{"compound": "La3AgSnS7", "space_group": "P63, hexagonal", "method": "r2SCAN+rVV10", "net moment [μB per atom]": 0.0}
{"compound": "orthorhombic distrontium germanide", "method": "HSE06 hybrid DFT", "theoretical band gap [eV]": 0.8}
{"compound": "TbPd2Cu3", "space_group": "P6/mmm, hexagonal", "method": "linear response in r2SCAN", "electron-phonon coupling λ": 0.19}
{"compound": "Dy3GaO6", "space_group": "Cmc21, orthorhombic", "method": "r2SCAN meta-GGA", "lattice thermal conductivity along a at 300 K by the Boltzmann equation in r2SCAN [W/(m K)]": 5.64, "lattice thermal conductivity along b at 300 K by the Boltzmann equation in r2SCAN [W/(m K)]": 4.88, "lattice thermal conductivity along c at 300 K by the Boltzmann equation in r2SCAN [W/(m K)]": 7.28, "free path beyond which half of the heat is carried at 300 K by the Boltzmann equation in r2SCAN [nm]": 69.8, "mean lattice thermal conductivity with one isotope of each element at 300 K by the Boltzmann equation in r2SCAN [W/(m K)]": 5.95, "share of the heat-carrying phonons' scattering that is by four-phonon collisions at 300 K by the Boltzmann equation in r2SCAN [%]": 5.1}
{"compound": "Cu2ZnGeTe2Se2", "space_group": "C2", "method": "Boltzmann equation in r2SCAN+rVV10", "share of the lattice thermal conductivity that is tunnelling between modes at 300 K by the Boltzmann equation in r2SCAN [%]": 1.30, "ratio of the best direction's lattice thermal conductivity to the worst's at 300 K by the Boltzmann equation in r2SCAN": 1.13, "lattice thermal conductivity in its worst direction at 300 K by the Boltzmann equation in r2SCAN [W/(m K)]": 6.52, "mean width of the phonons, as a share of their frequency, at 300 K by the Boltzmann equation in r2SCAN [%]": 1.63, "mean lattice thermal conductivity in r2SCAN with dispersion forces at 300 K [W/(m K)]": 6.99}
{"compound": "orthorhombic antiperovskite Sr3SiO", "method": "r2SCAN+rVV10", "electrons' distance to the next band at their edge [eV]": 0.06, "holes' least distance to the next band, among the states near their edge [eV]": 0.00, "hole mass in the lightest direction [mₑ]": 0.26, "hole mass in the heaviest direction [mₑ]": 0.27, "distance from the holes' edge to the other spin's [eV]": 0.00, "holes' distance to the next band at their edge [eV]": 0.02}
{"compound": "Li8SiO6", "space_group": "P63cm", "method": "r2SCAN meta-GGA", "theoretical band gap [eV]": 5.4}
{"compound": "V2MoMnB4", "space_group": "Pmm2, orthorhombic", "method": "r2SCAN meta-GGA", "depth of absorption at 30.4 nm by TDDFT [nm]": 16.3, "depth of absorption at 58.4 nm by TDDFT [nm]": 6.6, "reflectance at 30.4 nm by TDDFT [%]": 0.65, "reflectance at 58.4 nm by TDDFT [%]": 37.0}
{"compound": "lithium hexaboride", "space_group": "Pm-3m, cubic", "system": "(211) face", "method": "r2SCAN meta-GGA", "work function [eV]": 5.0}
{"compound": "MnFe4B2P", "space_group": "I4/mcm, tetragonal", "method": "r2SCAN, from the optical spectrum", "plasma energy of the free electrons [eV]": 3.61}
{"compound": "CsCd4P3", "space_group": "P4/mmm, tetragonal", "system": "temperature: 900, bands: hse06, doping: 19", "method": "Boltzmann transport at a constant relaxation time (r2SCAN's bands fitted to HSE06's, with spin-orbit coupling)", "Seebeck coefficient with 10¹⁹ holes per cm³ at 900 K from the bands alone [μV/K]": 489, "conductivity mass with 10¹⁹ holes per cm³ at 900 K [mₑ]": 1.02, "complexity factor with 10¹⁹ holes per cm³ at 900 K": 1.8, "peak power factor with holes at 900 K for 10 fs [μW/(cm K²)]": 47.6, "peak power factor with holes at 900 K for 10 fs along the best axis [μW/(cm K²)]": 69.5, "ratio of the best axis's peak power factor with holes at 900 K to the worst axis's at that doping": 12.2}
{"compound": "Ba3Lu2O6", "space_group": "I4/mmm, tetragonal", "method": "GGA-PBEsol", "density [g/cm³]": 7.37, "energy above competing phases [meV/atom]": 15}
{"compound": "Mn4Ta2O9", "space_group": "P-3c1, trigonal", "method": "r2SCAN meta-GGA", "theoretical band gap [eV]": 2.5, "experiment": "band gap = 3.5 eV (powder, UV-vis diffuse reflectance)"}
{"compound": "PrGaO3", "space_group": "Pnma", "method": "r2SCAN meta-GGA", "remark": "4f levels left out", "theoretical band gap [eV]": 4.5}
{"compound": "DyPt8P2", "space_group": "C2/m, monoclinic", "system": "(11-2) face", "method": "r2SCAN meta-GGA", "surface energy [J/m²]": 1.6}
{"compound": "Nb3SiC", "space_group": "Cmcm", "method": "r2SCAN meta-GGA", "density [g/cm³]": 7.35, "energy above competing phases [meV/atom]": -1, "cohesive energy [eV/atom]": 7.01, "states at Fermi level [per eV per atom]": 0.44}
{"compound": "ScInN2", "space_group": "Pna21", "method": "the RPA on formation and cohesion (on r2SCAN's orbitals)", "remark": "from fcc In", "formation energy by the RPA [eV per atom]": -0.89}
{"compound": "CaCuSF", "space_group": "P4/nmm, tetragonal", "method": "DD-r2SCANH with spin-orbit coupling", "theoretical band gap [eV]": 3.6}
{"compound": "YHf3N4", "space_group": "P63/mmc, hexagonal", "method": "G0W0@r2SCAN", "lifetime of electrons at 2 eV by G0W0 [fs]": 6.6, "inelastic mean free path of electrons at 2 eV by G0W0 [nm]": 4.1, "inelastic mean free path of electrons at 5 eV by G0W0 [nm]": 0.8, "lifetime of holes at 2 eV by G0W0 [fs]": 4.5, "inelastic mean free path of holes at 2 eV by G0W0 [nm]": 3.22}
{"compound": "Mg3FeO4", "space_group": "C2/m, monoclinic", "method": "r2SCAN+U", "energy of formation [eV per atom]": -2.6}
{"compound": "ordered Hg0.25Zn0.75S", "space_group": "Pmn21, orthorhombic", "method": "r2SCAN meta-GGA", "bulk modulus [GPa]": 73}
{"compound": "Ta4Nb4W", "space_group": "I4/mmm, tetragonal", "method": "r2SCAN meta-GGA", "density [g/cm³]": 13.30, "energy above competing phases [meV/atom]": 3, "cohesive energy [eV/atom]": 7.31, "states at Fermi level [per eV per atom]": 1.13}
{"compound": "As5Se8", "space_group": "F-43m", "method": "Meep, on r2SCAN+rVV10", "wire-grid extinction ratio at 248 nm [dB]": 28.5, "wire-grid transmittance at 248 nm [%]": 48}
{"compound": "Ta5W2", "space_group": "R-3m, rhombohedral", "method": "r2SCAN meta-GGA", "width of the hyperbolic range of photon energy [eV]": 0.00, "chroma C*": 1, "lightness L*": 76, "redness a*": 0.00, "yellowness b*": 0.0, "least plasma energy over polarisations [eV]": 5.93}